According to DFT (r2SCAN), Hf₂P₆Y₃Zr in No. 12 has a mass density of 6.177 g/cm3, an average nearest-neighbor distance of 2.684 Å, a lattice parameter a of 6.645 Å, a b-axis lattice constant of 11.51 Å, a c-axis length of 6.710 Å and a conventional unit cell angle β of 109.3 deg. According to hybrid DFT (HSE06), ordered Cs₀.₄Na₀.₆H in No. 12 has a calculated smallest valence-to-conduction band gap at the same k-point of 3.937 eV, a G_H of 8.41 GPa, an E_VRH of 21.08 GPa, a Poisson's ratio (Voigt–Reuss–Hill average) of 0.253, a polycrystalline P-wave velocity of 3.062 km/s and a transverse elastic wave velocity in the polycrystal of 1.760 km/s. At the hybrid DFT (HSE06) level, Mg3Hf4Zr2 in P-1 shows a volume per atom of 23.1 Å^3/atom. At the PET-OMAD-S (machine-learned potential) level, Ir₂S₄Zn in No. 227 shows a volume per atom of 17.5 Å^3/atom. At the DFT-PBEsol level, CsHgNaSe₂ in No. 119 shows a lowest zone-center optical phonon frequency (negative if imaginary) of 42.95 cm⁻¹. At the DFT-PBEsol level, HfN₂Sn₃Zr₄ in No. 69 shows a lowest zone-center optical phonon frequency (negative if imaginary) of -44.44 cm⁻¹. At the r2SCAN+SOC level, F₂LaLu₃N₂Se₂ in No. 8 shows a volume per atom of 18.9 Å^3/atom. Experiment gives unstrained RbMgCl3 (P63/mmc) a volume of 25.54 Å³/atom (diffraction). At the PET-OMAD-S+D3(BJ) (machine-learned potential) level, cubic rubidium magnesium trichloride (under biaxial strain of -1% in the (110) plane) shows a volume per atom of 23.3 Å^3/atom. According to r2SCAN+D3(BJ), CNb₂Se₂ in No. 166 (remark: without LO-TO splitting) has a highest optical phonon frequency at Γ of 564 cm⁻¹. According to DFT (r2SCAN), Cd₃STe₃Zn in No. 160 (under biaxial strain of +1.5% in the (112̄0) plane) (remark: without LO-TO splitting) has a highest optical phonon frequency at Γ of 261 cm⁻¹. According to PET-OMAD-S (machine-learned potential), BeHgMgS₃ in No. 44 (under biaxial strain of -1.5% in the (001) plane) has an E_strain of 2.146 meV/atom and a half-trace of the in-plane stress tensor (compression negative) of -1.145 GPa. According to DFT-PBEsol, HfRu2In in P4/mmm has a second-order elastic constant C13 of 155.6 GPa, a second-order elastic constant C33 of 308.6 GPa, a second-order elastic constant C44 of 101.5 GPa, a direction-averaged Drude plasma frequency of 4.644 eV, an in-plane Drude plasma frequency of 4.207 eV and a ħω_p,c of 5.414 eV. At the HSE06+D3 level, BrClGaI in No. 11 shows a calculated band-gap energy of 4.22 eV. According to DFT-PBEsol, Cs2PoBr5Cl in I4mm (remark: doubtful) has a harmonic mean of the directional hole effective masses of 1.595 m0. At the SevenNet-0 (machine-learned potential) level, HgMgSe₃TeZn₂ in No. 8 shows a transverse elastic wave velocity in the polycrystal of 1.689 km/s and a Debye temperature Θ_D from the average sound velocity of 186.9 K. At the HSE06+D3 level, F₂O₆P₂Te in No. 147 (under biaxial strain of -1% in the (0001) plane) shows a lattice parameter a of 5.161 Å, a c-axis length of 6.888 Å, a mass density of 3.381 g/cm3, an average nearest-neighbor distance of 1.574 Å, a minimum first-shell distance around Te of 2.135 Å and a longest center-to-vertex distance in the Te coordination polyhedron of 2.135 Å. Experiment gives InTaO4 (P2/c) a = 4.832 Å (powder XRD, on the paper's own axes). At the hybrid DFT (HSE06) level, wolframite indium orthotantalate (under biaxial strain of +1% in the (001) plane) shows a lattice parameter a of 4.885 Å, a b-axis lattice constant of 5.856 Å, a c-axis length of 5.118 Å, a mass density of 8.162 g/cm3, an average nearest-neighbor distance of 1.963 Å and a minimum first-shell distance around In of 2.139 Å. At the DFT (r2SCAN) level, SrAgO2 in P4/mmm (+0.8% uniaxial strain along [001]) shows an average strain perpendicular to the loading direction of -0.058 %. Experiment gives AuSn (P63/mmc) a volume of 22.35 Å³/atom (diffraction). At the DFT (r2SCAN) level, AuSn in No. 11 shows a volume per atom of 22.2 Å^3/atom. In experiments on unstrained GaSe (P63mc), the volume is 24.41 Å³/atom (diffraction). At the r2SCAN+D3(BJ) level, delta-GaSe in P63mc (+2% uniaxial strain along [1-100]) shows a volume per atom of 24.8 Å^3/atom. At the DFT-PBEsol level, Na2AuAs in Cmcm (remark: without LO-TO splitting) shows a highest optical phonon frequency at Γ of 233 cm⁻¹. According to SevenNet-0+D3(BJ) (machine-learned potential), BeMn3Se4 in Cm (remark: doubtful) has a bulk modulus K of 39 GPa. At the hybrid DFT (HSE06) level, Ag₄BaIn₄Sr₃ in No. 6 shows a DOS near E_F (about ±0.4 eV) of 0.470 states/eV per atom. At the DFT (r2SCAN) level, InGa3Al2As6 in Cm shows a lowest zone-center optical phonon frequency (negative if imaginary) of 48.59 cm⁻¹. At the DFT (r2SCAN) level, NaBiSTe in R3m shows an average electron effective mass of 0.20 m0. At the hybrid DFT (HSE06) level, CsRbLi4AsP in Pmm2 shows a calculated band-gap energy of 1.34 eV. At the hybrid DFT (HSE06) level, InRh₂Y₂ in No. 71 shows a volume per atom of 21.2 Å^3/atom. As measured, unstrained GdKTe2 (R-3m) has a volume of 35.66 Å³/atom (diffraction). At the hybrid DFT (HSE06) level, GdKTe₂ in No. 166 (+1.6% [0001] uniaxial strain) shows a volume per atom of 36.7 Å^3/atom. At the PET-OMat-S (machine-learned potential) level, ordered InP₀.₅Sb₀.₅ in No. 12 (remark: without LO-TO splitting) shows a highest optical phonon frequency at Γ of 171 cm⁻¹. According to DFT (LDA), Al₃As₂P in No. 139 has a DOS near E_F (about ±0.2 eV) of 0.386 states/eV per atom. At the DFT-PBEsol level, AgIn3Sb2Te2 in P-4m2 (+3% biaxial strain in the (001) plane) shows a calculated band-gap energy of 0.00 eV. At the DFT (r2SCAN) level, Ba₂Mg₂Se₃Te in No. 6 shows a mass density of 4.881 g/cm3, an average nearest-neighbor distance of 2.931 Å, a lattice parameter a of 7.433 Å, a b-axis lattice constant of 4.266 Å, a c-axis length of 7.777 Å and a conventional unit cell angle β of 108.4 deg.